rhombohedral Ga2Al5P4As3 in R3m (ε_biax = +1% in the (10-10) plane) was studied in DFT-r2SCAN, where its calculated band gap equals 1.42 eV.
tetragonal TiCuAl2 in P4/mmm was studied in M06-SX, where its calculated band gap equals 0.00 eV.
PbSn2ZnTe4 in P2/m was studied in DFT-HSE06, where its calculated band gap equals 0.00 eV.
tetragonal NpPd2Si2 in I4/mmm was studied in DFT-PBEsol, where its calculated band gap equals 0.00 eV.
monoclinic LiNb13O33 in C2/m was studied in DFT-PBEsol, where its calculated band gap equals 1.75 eV.
monoclinic Pd5Ag in C2/m (ε_biax = +2% in the (001) plane) was studied in HISS, where its calculated band gap equals 0.00 eV.
Within DFT-HSE06, Ca3Ti2O7 in Cmc21 (-0.75% biaxial strain in the (001) plane) is found to have a calculated band gap of 4.03 eV. Measurements on unstrained Ca3Ti2O7 (Cmc21) find a band gap of 3.94 eV (single crystal, 300 K, optical absorption).
trigonal Li2TeCl6 in P-31m was studied in HSE06+D3, where its calculated band gap equals 3.58 eV.
triclinic Ge3SbO4F3 in P1 (at the lattice parameters of Ge3PO4F3) was studied in evGW@r2SCAN, where its calculated band gap equals 4.96 eV.
rhombohedral CdSe in R-3m was studied in M06-SX, where its calculated band gap equals 1.40 eV. As measured, CdSe (α, P63mc) has a band gap of 1.74 eV (298 K).
Within HSE12s, tetragonal CaAg6Ge2 in P4/mmm is found to have a calculated band gap of 0.00 eV.
Within M08-HX, SrIn2O4 in R-3m (on the lattice of SrBi2O4) is found to have a calculated band gap of 4.55 eV. In the lab, unstrained SrIn2O4 (tunnel structure, Pnma) shows a band gap of 3.6 eV.
orthorhombic Fe5CoNi4 in Cmmm was studied in mBEEF, where its calculated band gap equals 0.00 eV.
gamma-TiCu in P4/nmm (+1.5% shear strain between [001] and [100]) was studied in PBEsol+D3(BJ)-ATM, where its calculated band gap equals 0.00 eV.
HfSnPt2Se8 in P2/m was studied in DFT-HSE06, where its calculated band gap equals 0.84 eV.
triclinic Sn4SiCGe4 in P1 (ε_biax = +0.5% in the (001) plane) was studied in DFT-HSE06, where its calculated band gap equals 0.34 eV.
Within DFT (LDA), C8H12S4 in P-1 (at 1 GPa) is found to have a calculated band gap of 1.31 eV.
Within DFT-HSE06, monoclinic Cd2Hg2Se3S in Pm is found to have a calculated band gap of 0.75 eV.
rhombohedral CsTaF6 in R-3m (at the lattice parameters of RbTaF6) was studied in OFR2, where its calculated band gap equals 6.49 eV.
beta-Li3PO4 (-3% [100] uniaxial strain) was studied in DFT-HSE06, where its calculated band gap equals 7.91 eV. Experimentally, unstrained Li3PO4 (γ, Pnma) has a band gap of 8.0 eV (single crystal).
Within evGW0@r2SCAN, tetragonal Ti3Pt4Bi4 in I-42m (ε_biax = -2% in the (100) plane) is found to have a calculated band gap of 0.63 eV.
LuVAsO in Pmma was studied in DFT-HSE06, where its calculated band gap equals 1.19 eV.
monoclinic Ge6SSe2Te3 in C2/m was studied in HSE06@PBE, where its calculated band gap equals 0.55 eV.
ScBiSb2S3Te3 in Pm was studied in mTASK, where its calculated band gap equals 0.94 eV.
Within DFT-HSE06, BaSrNb2O6 in Fm-3m is found to have a calculated band gap of 0.00 eV.
Within vdW-DF2, tetragonal CuSbN2 in I-42d is found to have a calculated band gap of 0.00 eV.
Within DFT-PBEsol, monoclinic In2AlGaP2As2 in P2 is found to have a calculated band gap of 0.71 eV.
Within DFT-HSE06, hexagonal Hf2CBi in P63/mmc is found to have a calculated band gap of 0.00 eV.
rhombohedral MoPt4 in R-3m was studied in DFT-HSE06, where its calculated band gap equals 0.00 eV.
Within DFT-HSE06, monoclinic As3N5 in C2/c (at the lattice parameters of P3N5) is found to have a calculated band gap of 4.32 eV.
monoclinic La2Sc4P2S in Cm was studied in BEEF-vdW, where its calculated band gap equals 0.00 eV.
Within DFT-HSE06, Mg5Zn in Amm2 (+2% biaxial strain in the (100) plane) is found to have a calculated band gap of 0.00 eV.